Computed values

## SnGeSi4 (space group P3m1, no. 156)
PW91 results
calculated widest gap near the Fermi level: 0.265 eV
calculated gap between filled and empty levels: 0.265 eV

## boron nitride, substitutional O impurity at the N site in a sheet, 1/16 substitution
HSE06 hybrid DFT results
calculated widest gap near the Fermi level: 5.781 eV
calculated gap between filled and empty levels: 0.000 eV
net spin moment of the cell: 1 μB
largest spin moment on one atom: 0.007 μB

## MgZn4S4Se (space group Cm, no. 8)
DFT (PBEsol) results
calculated widest gap near the Fermi level: 1.597 eV
calculated gap between filled and empty levels: 1.597 eV

## ordered GaSe0.875S0.125 (space group P3m1, no. 156), neutral Se monovacancy (site 4 of 7), supercell of 48 atoms
HSE06@PBE results
calculated widest gap near the Fermi level: 0.872 eV
calculated gap between filled and empty levels: 0.872 eV

## BiSb3SeTe5 (space group Cm), neutral Se-on-Te antisite (site 4 of 5), 30-atom cell
r2SCAN+D3(BJ) results
calculated widest gap near the Fermi level: 0.493 eV
calculated gap between filled and empty levels: 0.493 eV

## Al3PSb2 (space group Imm2, no. 44)
PBE0 results
calculated widest gap near the Fermi level: 2.247 eV
calculated gap between filled and empty levels: 2.247 eV

## GeSi5N8 (space group R-3m), Sn substituting for Si (6-fold site), 1 in 10
PBE0@PBE results
calculated widest gap near the Fermi level: 3.662 eV
calculated gap between filled and empty levels: 3.662 eV

## ScBi2FeO6 (space group R3, no. 146), neutral Fe on the Bi site (site 1 of 2), supercell of 30 atoms
DFT-LDA results
calculated widest gap near the Fermi level: 0.687 eV
calculated gap between filled and empty levels: 0.687 eV

## KLaO2 (space group R-3m, no. 166)
DFT (PBEsol) results
calculated widest gap near the Fermi level: 3.748 eV
calculated gap between filled and empty levels: 3.748 eV

## YAl3O6 (space group R3), Ge substituting for Al (site 1 of 3), 16.7% Ge
DFT-LDA results
calculated widest gap near the Fermi level: 2.380 eV
calculated gap between filled and empty levels: 0.000 eV

## GaAlO3 (space group R-3)
HSEsol results
calculated widest gap near the Fermi level: 5.883 eV
calculated gap between filled and empty levels: 5.883 eV
expt.: GaAlO3 (alloy, R-3c): band gap 6.45 eV (film, XPS energy-loss onset)

## NaMgBO3 (space group C2/c, no. 15), neutral B monovacancy, supercell of 36 atoms
HSE06 hybrid DFT results
calculated widest gap near the Fermi level: 3.059 eV
calculated gap between filled and empty levels: 1.964 eV
net spin moment of the cell: 3 μB
largest spin moment on one atom: 0.913 μB

## TiAsCl, 2D form
DFT-LDA results
calculated widest gap near the Fermi level: 0.607 eV
calculated gap between filled and empty levels: 0.607 eV

## BaSrTi2O6 (space group P4mm), In substituting for Ti (site 1 of 2), 1 in 8
RPBE results
calculated widest gap near the Fermi level: 2.329 eV
calculated gap between filled and empty levels: 0.000 eV
expt.: Ba0.5Sr0.5TiO3 (alloy, Pm-3m): optical gap 3.96 eV (film)

## 15R-carborundum (space group R3m, no. 160), substitutional P impurity at the Si site (site 3 of 5), 1/20 substitution
HSE06 hybrid DFT results
calculated widest gap near the Fermi level: 2.591 eV
calculated gap between filled and empty levels: 0.000 eV
expt.: undoped SiC (15R, R3m): band gap 3.02 eV

## Ga4SnO8 (space group C2/m, no. 12), substitutional Pb impurity at the Ga site (4-fold site), 1/8 substitution
r2SCAN+rVV10 results
calculated widest gap near the Fermi level: 1.275 eV
calculated gap between filled and empty levels: 0.000 eV